DFT (PBEsol) run on ScY (P-6m2), -2.4% biaxial strain in the (0001) plane finished: lattice constant a = 3.363 Å, lattice constant c = 5.402 Å, density = 4.200 g/cm³, mean distance to the nearest neighbour = 3.327 Å, shortest distance from Y to its first shell of neighbours = 3.327 Å, longest distance from Y to its first shell of neighbours = 3.363 Å
DFT (PBEsol) run on TiO2(B) (C2/m), -1% biaxial strain in the (001) plane finished: lattice constant a = 12.05 Å, lattice constant b = 3.696 Å, lattice constant c = 6.584 Å, density = 3.777 g/cm³, mean distance to the nearest neighbour = 1.844 Å, shortest distance from Ti to its first shell of neighbours = 1.768 Å; vs expt.: TiO2 (C2/m): a = 12.179, b = 3.741, c = 6.525 Å (powder, diffraction, on the paper's own axes); unstrained TiO2 (TiO2(B), monoclinic, C2/m): density = 3.73 g/cm³
DFT (PBE) run on Ba2BiSbO6 (Fm-3m), -2% uniaxial strain along [111] finished: lattice constant a = 8.655 Å, density = 7.190 g/cm³, mean distance to the nearest neighbour = 2.242 Å, shortest distance from Sb to its first shell of neighbours = 2.017 Å, longest distance from Sb to its first shell of neighbours = 2.017 Å, mean transverse strain = 0.655 %; vs expt.: unstrained Ba2BiSbO6 (Fm-3m): a = 8.579 Å (diffraction)
DFT (PBE) run on Mo3WN4 (P-6m2), +3% biaxial strain in the (0001) plane finished: lattice constant a = 2.947 Å, lattice constant c = 11.27 Å, density = 10.34 g/cm³, mean distance to the nearest neighbour = 2.182 Å, shortest distance from N to its first shell of neighbours = 2.159 Å, longest distance from N to its first shell of neighbours = 2.280 Å
PBE+U run on FeRbF4 (Pmmn) finished: lattice constant a = 7.810 Å, lattice constant b = 7.813 Å, lattice constant c = 6.382 Å
PBE+D3(BJ) run on Ti2SiTe6 (C2/m), +2% biaxial strain in the (001) plane finished: lattice constant a = 20.54 Å, lattice constant b = 3.701 Å, lattice constant c = 6.200 Å, density = 6.270 g/cm³, mean distance to the nearest neighbour = 2.739 Å, shortest distance from Ti to its first shell of neighbours = 2.743 Å
rev-vdW-DF2 run on Ge2SbGaTe5 (P3m1), -1% biaxial strain in the (0001) plane finished: lattice constant a = 4.158 Å, lattice constant c = 16.86 Å, density = 6.411 g/cm³, mean distance to the nearest neighbour = 2.917 Å, shortest distance from Te to its first shell of neighbours = 2.773 Å, longest distance from Te to its first shell of neighbours = 3.175 Å
DFT (PBEsol) run on SiC2 (P-3m1) finished: lattice constant a = 2.914 Å, lattice constant c = 7.423 Å, density = 3.170 g/cm³, mean distance to the nearest neighbour = 1.631 Å, shortest distance from Si to its first shell of neighbours = 1.831 Å, longest distance from Si to its first shell of neighbours = 1.831 Å
DFT (PBEsol) run on NbHf2TiSi4 (Pmmm) finished: lattice constant a = 3.709 Å, lattice constant b = 4.539 Å, lattice constant c = 7.550 Å, density = 7.971 g/cm³, mean distance to the nearest neighbour = 2.619 Å, shortest distance from Ti to its first shell of neighbours = 2.579 Å
DFT (PBEsol) run on CuNiHf2 (Amm2), +0.8% biaxial strain in the (010) plane finished: lattice constant a = 4.098 Å, lattice constant b = 3.191 Å, lattice constant c = 9.893 Å, density = 12.30 g/cm³, mean distance to the nearest neighbour = 2.623 Å, shortest distance from Hf to its first shell of neighbours = 2.675 Å
DFT (r2SCAN) run on defect chalcopyrite CdGa2Se4 (I-4), +1.5% biaxial strain in the (001) plane finished: lattice constant a = 5.901 Å, lattice constant c = 10.62 Å, density = 5.098 g/cm³, mean distance to the nearest neighbour = 2.458 Å, shortest distance from Ga to its first shell of neighbours = 2.422 Å, longest distance from Ga to its first shell of neighbours = 2.425 Å; vs expt.: unstrained CdGa2Se4 (defect chalcopyrite, I-4): a = 5.743, c = 10.73 Å (298 K), density = 5.32 g/cm³
DFT (PBEsol) run on Cd6S5Se (Cm), +1% biaxial strain in the (001) plane finished: lattice constant a = 15.49 Å, lattice constant b = 4.201 Å, lattice constant c = 9.773 Å, density = 4.950 g/cm³, mean distance to the nearest neighbour = 2.538 Å, shortest distance from Se to its first shell of neighbours = 2.613 Å